DFT results

When NbPd$_2$Al (space group P6$_3$/mmc, No. 194) is calculated with PET-OMAD-S (machine-learned potential) (remark: without LO-TO splitting), the highest Γ-point phonon frequency is 338 cm-1.
We ran DFT-PBEsol on Mg3HgAg2 (space group P4/mmm) (remark: without LO-TO splitting) and found that its highest Γ-point phonon frequency is 247 cm-1.
We ran PET-OMat-S (machine-learned potential) on CoPt2Cu3 (space group Pmmm) (remark: without LO-TO splitting) and found that its highest Γ-point phonon frequency is 223 cm-1.
We ran DFT-r2SCAN on ZnMnGe (space group P4/nmm, No. 129) (lattice fixed to that of MgMnGe) (remark: doubtful; without LO-TO splitting) and found that its highest Γ-point phonon frequency is 208 cm-1.
We ran PET-OMat-S (machine-learned potential) on NbMoSiC3 (space group P3m1) (remark: without LO-TO splitting) and found that its highest Γ-point phonon frequency is 823 cm-1.
We ran DFT (LDA) on rock-salt ScN (space group Fm-3m) (remark: without LO-TO splitting) and found that its highest Γ-point phonon frequency is 320 cm-1. When ScN (Fm-3m) is measured, the highest zone-centre phonon is 340.7 cm⁻¹ (film, spectroscopic ellipsometry).
When Ga2NSb (space group P3m1) is calculated with DFT-r2SCAN (remark: without LO-TO splitting), the highest Γ-point phonon frequency is 542 cm-1.
We ran DFT-PBEsol on CsRhSe2 (space group R-3m) (remark: without LO-TO splitting) and found that its highest Γ-point phonon frequency is 231 cm-1.
When V8CrRe (space group C2/m) is calculated with MACE-MPA-0 (machine-learned potential) (remark: without LO-TO splitting), the highest Γ-point phonon frequency is 288 cm-1.
We ran PET-OMat-S (machine-learned potential) on MnFeCoNi (space group R3m, No. 160) (remark: without LO-TO splitting) and found that its highest Γ-point phonon frequency is 285 cm-1.
When Y$_2$AlInN$_4$ (space group Cmmm, No. 65) is calculated with PET-OMAD-S (machine-learned potential) (remark: without LO-TO splitting), the highest Γ-point phonon frequency is 638 cm-1.
We ran rVV10 on Sn$_2$ZnS$_3$ (space group I4/mmm, No. 139) (remark: without LO-TO splitting) and found that its highest Γ-point phonon frequency is 302 cm-1.
When Ba$_3$Zn$_6$Al$_3$SiGe$_2$ (space group C2, No. 5) is calculated with PET-OMat-S (machine-learned potential) (remark: without LO-TO splitting), the highest Γ-point phonon frequency is 282 cm-1.
We ran DFT-PBEsol on LaMnSiN (space group P4/nmm) (remark: without LO-TO splitting) and found that its highest Γ-point phonon frequency is 723 cm-1.
We ran PET-OMAD-S (machine-learned potential) on Zr$_2$N$_2$Te (space group P6$_3$/mmc, No. 194) (remark: without LO-TO splitting) and found that its highest Γ-point phonon frequency is 569 cm-1.
When Sr$_2$MnN$_2$O$_8$ (space group C2/m, No. 12) is calculated with MACE-MPA-0 (machine-learned potential) (remark: without LO-TO splitting), the highest Γ-point phonon frequency is 914 cm-1.
When MgZr$_2$N (space group C2/m, No. 12) is calculated with PET-OMat-S (machine-learned potential) (remark: doubtful; without LO-TO splitting), the highest Γ-point phonon frequency is 506 cm-1.
When TaPtSi (space group F-43m) is calculated with DFT-PBEsol (remark: without LO-TO splitting), the highest Γ-point phonon frequency is 246 cm-1.
We ran MACE-MPA-0 (machine-learned potential) on LaBiO$_4$ (space group C2/c, No. 15) (remark: without LO-TO splitting) and found that its highest Γ-point phonon frequency is 567 cm-1.
When Hf4Mo3 (space group C2/m) is calculated with PET-OMat-S (machine-learned potential) (remark: without LO-TO splitting), the highest Γ-point phonon frequency is 181 cm-1.
We ran PET-OMat-S (machine-learned potential) on W$_2$Ni (space group I4/mcm, No. 140) (remark: without LO-TO splitting) and found that its highest Γ-point phonon frequency is 359 cm-1.
We ran SevenNet-l3i5 (machine-learned potential) on Cr2FeCo9N3 (space group P-3m1) (remark: without LO-TO splitting) and found that its highest Γ-point phonon frequency is 564 cm-1.
We ran DFT-PBEsol on Ti$_6$CrCo$_5$ (space group Cmmm, No. 65) (remark: without LO-TO splitting) and found that its highest Γ-point phonon frequency is 338 cm-1.
We ran DFT-r2SCAN on ZrGa$_{12}$ (space group Fm$\bar{3}$m, No. 225) (remark: without LO-TO splitting) and found that its highest Γ-point phonon frequency is 322 cm-1.
We ran DFT-PBEsol on Pb$_4$Hf$_3$O$_{10}$ (space group I4/mmm, No. 139) (remark: without LO-TO splitting) and found that its highest Γ-point phonon frequency is 751 cm-1.
We ran PET-OMAD-S (machine-learned potential) on Ga5Al2As4Bi3 (space group R3m) (remark: without LO-TO splitting) and found that its highest Γ-point phonon frequency is 337 cm-1.
When Ba$_6$MgZn$_2$In$_3$ (space group Immm, No. 71) is calculated with PET-OMat-S (machine-learned potential) (remark: without LO-TO splitting), the highest Γ-point phonon frequency is 139 cm-1.
We ran DFT-PBEsol on Mg$_3$BN$_3$ (space group P4/mmm, No. 123) (-0.75% isotropic strain within the (100) plane) (remark: without LO-TO splitting) and found that its highest Γ-point phonon frequency is 1752 cm-1.
When Li$_3$MoO$_3$Br$_3$ (space group R3, No. 146) is calculated with PET-OMAD-S (machine-learned potential) (remark: without LO-TO splitting), the highest Γ-point phonon frequency is 833 cm-1.
When KNa5As2 (space group Immm) is calculated with DFT-PBEsol (remark: without LO-TO splitting), the highest Γ-point phonon frequency is 238 cm-1.
We ran PET-MAD-S 1.6 (machine-learned potential) on HfPo (space group P63/mmc) (remark: without LO-TO splitting) and found that its highest Γ-point phonon frequency is 133 cm-1.
We ran PET-OMat-S (machine-learned potential) on La$_2$Co$_3$RuGe$_4$ (space group P$\bar{4}$m2, No. 115) (remark: without LO-TO splitting) and found that its highest Γ-point phonon frequency is 294 cm-1.